- (110)-oriented rocksalt lutetium(III) nitride surface, film 10.1 angstroms in thickness: RPBE calculated direct band gap 0.806 eV; vs experiment: bulk LuN (Fm-3m): smallest direct gap 1.6 eV (optical interband edge)
- Ba2HfO4 (space group I4/mmm), (001) surface, 6.8 Å film: HSE06@PBE calculated direct band gap 3.929 eV